AsO8Sc2V (space group No. 119) by hybrid DFT (HSE06) → computed bandgap 4.78 eV
Be2F6Sn (space group No. 5) by hybrid DFT (HSE06) → computed bandgap 5.71 eV
ordered In0.5Al0.5O (space group No. 61) by hybrid DFT (HSE06) → computed bandgap 1.34 eV
rubidium hafnium chloride (space group No. 164) by hybrid DFT (HSE06) → computed bandgap 5.40 eV
Cl4OSi4 (space group No. 10), start: r²SCAN by GW (G0W0 from r2SCAN) → computed bandgap 2.97 eV
orthorhombic LaScO3 (space group Pnma) by hybrid DFT (HSE06) → computed bandgap 5.85 eV; vs observed: band gap = 6.0 eV (onset of optical conductivity)
MgZn2P2 (space group P-3m1) by hybrid DFT (HSE06) → computed bandgap 1.24 eV
Mo2O8RbY (space group No. 60) by hybrid DFT (HSE06) → computed bandgap 5.06 eV
ThIrSb (space group F-43m) by hybrid DFT (HSE06) → computed bandgap 1.07 eV
NiSSn (space group No. 29) by hybrid DFT (HSE06) → computed bandgap 0.00 eV
zirconium nitride fluoride (space group No. 14) by hybrid DFT (HSE06) → computed bandgap 3.29 eV
Cl3CsCu2 (space group No. 63) by r2SCAN+rVV10 → computed bandgap 2.05 eV; vs observed: Cl3CsCu2 (Cmcm): optical gap = 4.33 eV (film, 90 K, optical absorption)
HgNa2Sb2Sr (space group No. 156) by r2SCAN+rVV10 → computed bandgap 0.00 eV
bismuth(III) oxide (space group No. 164) by hybrid DFT (HSE06) → computed bandgap 1.97 eV; vs observed: Bi2O3 (phase not stated): band gap = 2.8 eV (n-type)
Ba2LiSbTe (space group No. 187) by hybrid DFT (HSE06) → computed bandgap 1.62 eV
Ba2La2MgO12W2 (space group No. 148) by hybrid DFT (HSE06) → computed bandgap 4.88 eV